At the r2SCAN+rVV10 with independent particles and HSE06's gap, at long wavelengths level, Rb2Te2 [Pbam] shows a long-wave birefringence by independent particles of 0.651 and a long-wave refractive index by independent particles of 2.37. According to PBEsol, In3Li2Ge3 [No. 44] has a volume of 22.7 Å³ per atom. According to PBEsol, NiTe2 [No. 62] has a density of 7.97 g/cm³, an energy above competing phases of 18 meV/atom and a states at Fermi level of 0.51 per eV per atom. Experiment gives NiTe2 (melonite, P-3m1) a density of 7.72 g/cm³. At the r2SCAN+rVV10 level, Ta2In3O6 [No. 193] shows a shear modulus of 30 GPa and a Young's modulus of 81 GPa. According to HSE06, Bi2O2(TeO3) [Cmc21] has a volume of 16.7 Å³ per atom. Experimentally, Bi2O2(TeO3) (Aem2) has a volume of 16.48 Å³/atom (diffraction). At the r2SCAN+rVV10 level, Rb8Ge4Sb4O3S13I4 [No. 1] shows a formation energy of -0.98 eV per atom. At the r2SCAN level, BeCr3N [No. 63] shows a density of 5.83 g/cm³, an energy above competing phases of 292 meV/atom, a cohesive energy of 4.04 eV/atom and a states at Fermi level of 0.48 per eV per atom. According to r2SCAN+rVV10, SnP2Se3S3 [No. 146] has an electrons' distance to the next band at their edge of 2.09 eV, a holes' least distance to the next band, among the states near their edge of 0.41 eV, a hole mass in the lightest direction of 0.57 mₑ, a hole mass in the heaviest direction of 38.57 mₑ, a distance from the holes' edge to the other spin's of 0.00 eV and a holes' distance to the next band at their edge of 0.53 eV. At the r2SCAN, of the electrons alone, at long wavelengths level, TiGeO4 [Pmmm] shows a birefringence of 0.226 and a refractive index of 2.340. According to r2SCAN+rVV10, the Ag2Te17(20-1) surface [No. 5] has a surface energy of 0.24 J/m². At the Boltzmann equation in r2SCAN+U level, Co2CdBa3O6 [No. 5] shows a share of the lattice thermal conductivity that is tunnelling between modes at 300 K by the Boltzmann equation in r2SCAN+U of 28.00 % and a mean width of the phonons, as a share of their frequency, at 300 K by the Boltzmann equation in r2SCAN+U of 4.50 %. According to r2SCANh, Tl2BaO4 [P21/m] has a net magnetic moment of 0.00 μB per atom. At the Boltzmann equation in PBEsol level, SiO2 [No. 122] (temperature: 600) shows a mean lattice thermal conductivity at 600 K by the Boltzmann equation in PBEsol of 4.06 W/(m K), a lattice thermal conductivity in its worst direction at 600 K by the Boltzmann equation in PBEsol of 4.05 W/(m K), a ratio of the best direction's lattice thermal conductivity to the worst's at 600 K by the Boltzmann equation in PBEsol of 1.00, a mean width of the phonons, as a share of their frequency, at 600 K by the Boltzmann equation in PBEsol of 6.80 % and a share of the lattice thermal conductivity that is tunnelling between modes at 600 K by the Boltzmann equation in PBEsol of 19.00 %. At the r2SCAN level, In7B6Se6 [No. 148] shows a density of 4.40 g/cm³, an energy above competing phases of 96 meV/atom and a cohesive energy of 3.97 eV/atom. At the r2SCAN's bands fitted to HSE06's (with spin-orbit coupling) level, KSb2Se4 [P-1] shows a band gap of the bands used, in HSE06 with spin-orbit coupling of 1.59 eV. At the r2SCAN level, the HfScB4(014) surface [No. 51] shows a surface energy of 2.84 J/m².